Calculated properties

According to HSE06 hybrid DFT, Ru4 Sn1 Ta2 Zn1 (space group P4/mmm) has a theoretical least direct gap of 0.33 eV, a density of 13.11 g/cm³ and an energy above competing phases of -128 meV/atom.
According to HSE06 hybrid DFT, K1 Na1 O6 Os1 Ru1 (space group R-3) has a theoretical least direct gap of 1.35 eV.
According to HSE06 hybrid DFT, Ga2 Ge1 Mg1 Sb4 (space group I-42m) has a theoretical least direct gap of 0.76 eV.
At the HSE06 hybrid DFT level, Ga5 In2 Sb3 Te6 (space group F222) shows a theoretical least direct gap of 0.88 eV, a density of 5.42 g/cm³ and an energy above competing phases of 42 meV/atom.
According to r2SCAN meta-GGA, Bi2 Mg1 Ni2 Ti1 (space group I-42d) has a theoretical least direct gap of 0.39 eV.
At the HSE06 hybrid DFT level, (SF3)(BF4) (space group Pnma) shows a theoretical least direct gap of 7.34 eV.
According to HSE06 hybrid DFT, Fe1 Se4 Zn3 (space group Pmm2) has a theoretical least direct gap of 2.70 eV.
According to HSE06 hybrid DFT, Ga5 P3 Se3 (space group Pmc2_1) has a theoretical least direct gap of 2.33 eV.
According to HSE06 hybrid DFT, Cs1 Hg1 Sb1 (space group C2/m) has a theoretical least direct gap of 0.85 eV and a theoretical band gap with spin-orbit coupling of 0.87 eV.
According to HSE06 hybrid DFT, Mg1 Ru1 Si1 Ti1 (space group F-43m) has a theoretical least direct gap of 1.59 eV.
According to HSE06 hybrid DFT, Bi2HfO4S (space group Pc) has a theoretical least direct gap of 2.16 eV.
According to HSE06 hybrid DFT, Al1 Be1 Cu1 O3 (space group R3m) has a theoretical least direct gap of 3.78 eV.
At the HSE06 hybrid DFT level, Ba1 Ga2 S6 Si1 (space group P1) shows a theoretical least direct gap of 4.01 eV, a theoretical band gap with spin-orbit coupling of 3.88 eV, a density of 3.52 g/cm³ and an energy above competing phases of 5 meV/atom. Measurements on Ba1 Ga2 S6 Si1 (trigonal, R3) find a band gap of 3.75 eV and a density of 3.622 g/cm³ (calculated from lattice parameters, X-ray).
At the HSE06 hybrid DFT level, zinc hexafluorogermanate (ZnGeF6) (space group Fm-3m) shows a theoretical least direct gap of 6.90 eV and a theoretical band gap with spin-orbit coupling of 6.89 eV.
According to HSE06 hybrid DFT, Ag3 Li1 O6 Si2 (space group Pca2_1) has a theoretical least direct gap of 2.35 eV.
According to HSE06 hybrid DFT, IrPS (space group Pca21) has a theoretical least direct gap of 3.32 eV.
According to HSE06 hybrid DFT, Th2Ge2NbN7 (space group P-421m) has a theoretical least direct gap of 3.66 eV, a theoretical band gap with spin-orbit coupling of 3.54 eV, a density of 7.73 g/cm³ and an energy above competing phases of 7 meV/atom.
At the HSE06 hybrid DFT level, MgCdSe4 (space group P21/c) shows a theoretical least direct gap of 2.07 eV.
According to HSE06 hybrid DFT, Co3 S4 Zn1 (space group P3m1) has a theoretical least direct gap of 2.95 eV.
At the HSE06 hybrid DFT level, Cl4 Cs6 F30 O1 Re1 Ta5 (space group P1) shows a theoretical least direct gap of 2.92 eV and a theoretical band gap with spin-orbit coupling of 2.85 eV.
According to HSE06 hybrid DFT, Ba6 Gd2 O18 Te3 (space group P-3) has a theoretical least direct gap of 4.61 eV.
According to HSE06 hybrid DFT, Bi5Sb3C6H12Te10Cl4 (space group P1) has a theoretical least direct gap of 1.01 eV.
At the HSE06 hybrid DFT level, CuIn2AlO5 (space group P-6m2) shows a theoretical least direct gap of 3.02 eV and a theoretical band gap with spin-orbit coupling of 1.96 eV.
At the HSEsol level, Ca3 Mg1 N6 Ta2 (space group C2/m) shows a theoretical least direct gap of 2.26 eV, a density of 6.86 g/cm³ and an energy above competing phases of -8 meV/atom.
According to HSE06 hybrid DFT, O5 Pt2 Zn1 (space group Pnma) has a theoretical least direct gap of 3.32 eV, a density of 8.99 g/cm³ and an energy above competing phases of 45 meV/atom.
According to HSE06 hybrid DFT, Be3 Se4 Zn1 (space group R3m) has a theoretical least direct gap of 3.88 eV, a theoretical band gap with spin-orbit coupling of 2.92 eV, a density of 4.57 g/cm³ and an energy above competing phases of 39 meV/atom.
According to HSE06 hybrid DFT, Se1 Si2 Te5 Tl4 (space group P-1) has a theoretical least direct gap of 1.05 eV.
At the HSE06 hybrid DFT level, O4 Sb1 Ta1 (space group P2_1/c) shows a theoretical least direct gap of 4.41 eV, a theoretical band gap with spin-orbit coupling of 4.23 eV, a density of 7.02 g/cm³ and an energy above competing phases of 38 meV/atom. In the lab, O4 Sb1 Ta1 (phase not stated) shows a band gap of 3.7 eV (powder). In the lab, O4 Sb1 Ta1 (stibiotantalite, Pna21) shows a density of 7.5 g/cm³ (single crystal, specific gravity). In the lab, O4 Sb1 Ta1 (Pna21) shows a band gap of 3.7 eV (powder, diffuse reflectance).
According to HSE06+D3, Br2 Ca2 Te1 (space group R3m) has a theoretical least direct gap of 3.93 eV, a density of 3.94 g/cm³ and an energy above competing phases of 20 meV/atom.
According to HSE06 hybrid DFT, Ag1 Al4 In1 Te8 (space group C2) has a theoretical least direct gap of 1.23 eV.
At the HSE06 hybrid DFT level, potassium chromium trifluoride (KCrF3) (space group Pnma) shows a theoretical least direct gap of 3.69 eV.
At the HSE06 hybrid DFT level, Cs5V2Se6 (space group P1) shows a theoretical least direct gap of 1.29 eV and a theoretical band gap with spin-orbit coupling of 1.24 eV.